First-principles data

Crystal  Symmetry  Case  Functional  Remark  Result  experimental value
gamma-lithium beryllium silicate  -  -1.5% biaxial strain parallel to (001)  PBEsol  -  distance from Si to its farthest first-shell neighbor 1.646 Å; strain component in the direction normal to (001) 1.278 %  -
AgCuO2  C2/m  -3% biaxial strain in the (001) plane  PBE  doubtful  cell length a 6.382 Å; D_calc 6.538 g/cm3  AgCuO2 (C2/m): a = 6.076, b = 2.809, c = 5.873 Å (neutron powder diffraction, on the paper's own axes)
Al2In2As3P  Pm  -  r²SCAN  -  D_calc 4.516 g/cm3; average nearest-neighbor distance 2.469 Å; cell length a 5.820 Å; cell parameter along the b axis 4.116 Å; lattice parameter c 8.278 Å; ∠(a, c) of the conventional cell 90.11 °  -
Pb2AlLiO6  P4/mmm  -  SevenNet-0 (machine-learned potential)  -  lowest optical phonon frequency at Γ (imaginary shown as negative) -362.1 1/cm  -